First-principles data

With MACE-MPA-0 (machine-learned potential), we obtain for tetragonal TaZrBa2O6 [P4/mmm] (-2% uniaxial strain along [100]) an atomic volume of 15 Å3/atom.
With SevenNet-l3i5 (machine-learned potential), we obtain for ZrSeS [P213] an atomic volume of 23 Å3/atom.
Calculations on rhombohedral AgNi [R-3m] with vdW-DF2 yield an atomic volume of 16 Å3/atom.
Measurements on PtZrGe (Pnma) at ambient pressure find a volume of 16.91 Å³/atom (295 K, diffraction). Calculations on cubic PtZrGe [F-43m] (at 6 GPa) with PET-MAD-S 1.6 (machine-learned potential) yield an atomic volume of 19 Å3/atom.
In the lab, YP (Fm-3m) shows a volume of 22.57 Å³/atom (diffraction). With DFT (r2SCAN), we obtain for rock-salt YP an atomic volume of 23 Å3/atom.
Calculations on monoclinic Sn2Ge3SiN8 [Cm] with DFT (r2SCAN) yield an atomic volume of 11 Å3/atom.
Measurements on InP (F-43m) find a volume of 25.03 Å³/atom (diffraction). Calculations on InP with DFT-LDA yield an atomic volume of 25 Å3/atom.
With DFT (PBE), we obtain for orthorhombic Zn2MgO3 [Imm2] (at 5 GPa) an atomic volume of 12 Å3/atom.